monoclinic Mn5SiO12 in No. 12 / r2SCAN+U / ΔHf: -2.02 eV/atom
BaSrNi2O4 in I4/mmm / DFT (r2SCAN) / G: 71.7 GPa / Young's modulus: 178 GPa
rhombohedral Ca3Pm3TlGeN2 in No. 166 / r2SCAN+rVV10 / D_calc: 6.16 g/cm³ / formation energy with respect to competing phases: 46 meV/atom / total density of states (TDOS) at EF: 0.05 per eV per atom
trigonal Hf4VC3S2 in No. 164, (10-14) slab / DFT-PBEsol / specific surface energy: 1.64 J m⁻²
monoclinic La2YGaO6 in No. 14 / DFT (r2SCAN) / calculated smallest valence-to-conduction band separation at the same k-point: 4.92 eV
rutile GeO2 in P42/mnm / GW (G0W0@r2SCAN) / calculated E_gap: 4.50 eV [experiment: band gap = 4.6 eV (rutile)]
Y4Co19Ir in P-6m2 / DFT (r2SCAN) / D_calc: 8.22 g/cm³ / formation energy with respect to competing phases: 57 meV/atom / cohesion energy: 4.82 eV/atom / total density of states (TDOS) at EF: 0.88 per eV per atom
tetragonal Ti2RuCu2 in No. 139, (112) slab / DFT (LDA) / WF: 4.18 eV
monoclinic Cr2CuAs2 in No. 11 / r2SCAN+rVV10 (remark: the magnetic order is undecided) / site magnetic moment (max.): 3.20 μ_B / Js: 0.11 T / abs((N_↑ − N_↓)/(N_↑ + N_↓)) at EF: 18 %
orthorhombic CuAsO3 in No. 52 / DFT (r2SCAN) / G: 7 GPa / Young's modulus: 18 GPa
tetragonal ScAg3Sb2 in No. 99 / r2SCAN+rVV10 / total density of states (TDOS) at EF: 0.25 per eV per atom
NaAl(CO3)2 in R-3 / G0W0 with the Bethe-Salpeter equation (from r2SCAN) / lowest G₀W₀-BSE excitation energy at Q = 0: 6.27 eV / calculated Eb of the optical-gap exciton: 3.21 eV
tetragonal CsCaP in No. 129 / QSGW with the vertex / fundamental gap from vertex-corrected quasiparticle self-consistent GW: 2.99 eV / minimum direct band gap from QSGW with vertex corrections: 3.19 eV
rhombohedral FeAl (iron monoaluminide) in No. 166 / the learned potential PET-OMATPES, at its own relaxed structure and not DFT's / volume V after geometry optimisation with a machine-learned force field: 12.61 Å³ per atom / E_f (MLIP energies, MLIP-relaxed geometries): -0.211 eV/atom / ΔE_MLIP vs. competing phases (all phases MLIP-relaxed): 35 meV/atom [experiment: FeAl (Pm-3m): volume = 12.32 Å³/atom (diffraction); FeAl (B2, Pm-3m): formation enthalpy = -50 kJ/mol]
tetragonal CuInXeBr4 in No. 82 / r2SCAN+rVV10 / net magnetic moment μ: 0.00 μB/atom
triclinic NiPdF4 in No. 2 / r2SCAN+U / net magnetic moment μ: 0.00 μB/atom
monoclinic Te2S in No. 5 / r2SCAN+rVV10 / D_calc: 5.21 g/cm³ / formation energy with respect to competing phases: 31 meV/atom / cohesion energy: 2.66 eV/atom
Ba8Ta7O24 in P3m1, (0001) surface / DFT (r2SCAN) / specific surface energy: 0.54 J m⁻²
Magnéli phase V7O13 / DFT (r2SCAN) / site magnetic moment (max.): 1.21 μ_B / Js: 0.53 T / abs((N_↑ − N_↓)/(N_↑ + N_↓)) at EF: 100 % / E(lowest non-FM order) − E(FM): 18 meV per magnetic atom
alpha-chromia / hybrid DFT (HSE06) / average volume per atom: 9.6 Å³ per atom [experiment: volume = 9.64 Å³/atom (diffraction)]
Mn20Al3C6 in C2 / DFT (r2SCAN) / ΔHf: -0.03 eV/atom
rhombohedral TiCo2Be in No. 166, (11-23) slab / DFT (r2SCAN) / specific surface energy: 2.53 J m⁻²
orthorhombic YCo4Si in No. 65 / DFT (r2SCAN) / D_calc: 7.00 g/cm³ / formation energy with respect to competing phases: 81 meV/atom / cohesion energy: 4.88 eV/atom / total density of states (TDOS) at EF: 0.63 per eV per atom
rhombohedral Sc2S3 (scandium(III) sulfide) in No. 167 / DFT (r2SCAN) / G: 39 GPa / Young's modulus: 102 GPa
orthorhombic Mg3WN4 in No. 31 / AFQMC on cohesion (with the RPA's size correction) / AFQMC atomization energy per atom: 5.14 eV/atom / proportion of the cohesion energy arising from correlation effects: 47 %
cubic TiNbFe2 in No. 225 / DFT-PBEsol / bulk modulus B0: 212 GPa
ThScNi in Ima2 / DFT (r2SCAN) / D_calc: 8.65 g/cm³ / formation energy with respect to competing phases: 93 meV/atom / cohesion energy: 5.09 eV/atom / total density of states (TDOS) at EF: 0.90 per eV per atom
monoclinic NbGe3 in No. 3 / DFT (r2SCAN) / net magnetic moment μ: 0.00 μB/atom
cubic LiFe4N4 in No. 215 / DFT (r2SCAN) / D_calc: 5.08 g/cm³ / formation energy with respect to competing phases: 148 meV/atom / cohesion energy: 4.47 eV/atom / total density of states (TDOS) at EF: 0.57 per eV per atom
Mg3(BO3)(OH)3 in P-6m2 / r2SCAN+rVV10 / ΔHf: -2.17 eV/atom
monoclinic NiMo3Te3 in No. 11 / r2SCAN+rVV10 / D_calc: 7.15 g/cm³ / formation energy with respect to competing phases: 217 meV/atom / cohesion energy: 4.36 eV/atom / total density of states (TDOS) at EF: 0.10 per eV per atom
Co6Al19 in C2/m, (20-1) surface, no spin / DFT (r2SCAN) / WF: 4.03 eV